First-principles data

| crystal | symmetry | system | expt. | theory | remark | result |
|---|---|---|---|---|---|---|
| CdZnS2 | P3m1 | +2% uniaxial strain along [11-20] | - | Stillinger-Weber (force field) | - | total energy per atom referenced to zero strain 3.003 meV atom⁻¹; axial stress under uniaxial loading (tensile positive) 2.165 GPa |
| beta-germanium nitride | No. 176 | relaxed from P63/m | Ge3N4 (phase not stated): formation enthalpy = -15.1 kcal/mol (298 K) | revTPSS | doubtful: it includes the strain energy of another functional's geometry | formation energy 0.0 eV atom⁻¹ |
| cubic BaCuGaH$_{6}$ | No. 216 | - | - | PBEsol | - | mean density of states in a window of roughly ±0.2 eV centred on E$_{F}$ 0.125 states/eV per atom |
| cubic TiGe$_{2}$TaO$_{6}$ | No. 225 | P = 16 GPa | - | PBEsol | - | atomic volume 11 Å³/atom |
| cubic Si$_{3}$P$_{4}$ | No. 220 | - | - | LDA | doubtful | mean density of states in a window of roughly ±0.4 eV centred on E$_{F}$ 0.281 states/eV per atom |
| tetragonal YSc$_{2}$InN$_{4}$ | No. 119 | under biaxial strain of +1.5% in the (001) plane, other dimensions fixed | - | r2SCAN+D3(BJ) | - | total energy per atom referenced to zero strain 7.627 meV atom⁻¹; mean in-plane stress (negative in compression) 6.284 GPa |
| alpha-mercurous molybdate | - | - | - | LDA | - | electron effective mass 0.56 m_0 |
| trigonal Cd$_{3}$SeTe$_{2}$ | No. 164 | - | - | PBE | - | atomic volume 27 Å³/atom |
| SrPbTi2O6 | I4mm | - | - | MACE-MPA-0 (machine-learned potential) | - | lowest q = 0 optical phonon frequency ν$_{opt}$ (minus sign if imaginary) 39.27 cm-1 |
| ScAl2N3 | P3m1 | +2% biaxial strain in the (0001) plane, other dimensions held | - | revTPSS | - | total energy per atom referenced to zero strain 11.16 meV atom⁻¹; mean in-plane stress (negative in compression) 7.684 GPa |
| GaAlBi2 | Cm | - | - | PBE | - | atomic volume 33 Å³/atom |
| MnAl2O4 spinel | Fd-3m | - | ordered moment = 3.7 μB (spinel, for Mn, neutron diffraction) | PBEsol | - | max. atomic spin moment m$_{s}$ 3.803 μ_B |
| trigonal calcium nitride hydride | No. 164 | sheared by +4.5% between the [11$\bar{2}$0] and [1$\bar{1}$00] axes | - | PBE | without LO-TO splitting | top zone-centre optical mode 739 cm-1 |
| orthorhombic BaCaTi$_{2}$O$_{6}$ | No. 25 | - | - | PBEsol | - | computed lowest direct band-gap energy E$_{dir}$ 2.612 eV |
| orthorhombic AlB$_{3}$N$_{3}$P | No. 25 | - | - | PBE+D3(BJ) | without LO-TO splitting | top zone-centre optical mode 1282 cm-1 |
| Co4InBi | P-6m2 | at 12 GPa | - | vdW-DF-cx | - | mean density of states in a window of roughly ±0.2 eV centred on E$_{F}$ 1.408 states/eV per atom; near-E$_{F}$ spin polarization -50.07 %; max. atomic spin moment m$_{s}$ 0.850 μ_B |
| Ba2CuCl4I2 | I4/mmm | - | - | LDA | doubtful: it includes the strain energy of another functional's geometry | formation energy -1.8 eV atom⁻¹ |
| ilmenite-type ZnSnO3 | R-3 | - | - | PET-OMat-S (machine-learned potential) | - | lowest q = 0 optical phonon frequency ν$_{opt}$ (minus sign if imaginary) 104.7 cm-1 |
| orthorhombic ordered Ga$_{0.2}$Al$_{0.8}$P | No. 44 | - | - | HSE06@PBE | - | computed lowest direct band-gap energy E$_{dir}$ 2.340 eV |
| Cu2S4TiZn | I-42m | - | - | PBEsol | doubtful | static k value 15 |
| monoclinic Ga$_{2}$Si$_{2}$O$_{7}$ | No. 15 | - | - | PBEsol | - | avg. NN distance at the Ga site (5 neighbors) 1.922 Å |
| Fe4MgNiO8 | R3m | - | Fe4MgNiO8 (alloy, Fd-3m): band gap = 1.85 eV (nanostructure, diffuse reflectance) | HSE06 | not the ground state | computed bandgap energy 2.4 eV |
| monoclinic ZrMo$_{5}$N$_{6}$ | No. 12 | under biaxial strain of +3% in the (010) plane, other dimensions fixed | - | PBEsol | - | mean density of states in a window of roughly ±0.4 eV centred on E$_{F}$ 0.432 states/eV per atom; total energy per atom referenced to zero strain 45.97 meV atom⁻¹; mean in-plane stress (negative in compression) 22.77 GPa |
| tetragonal ScInAl$_{2}$N$_{4}$ | No. 111 | - | - | LAK | - | electron effective mass 0.30 m_0 |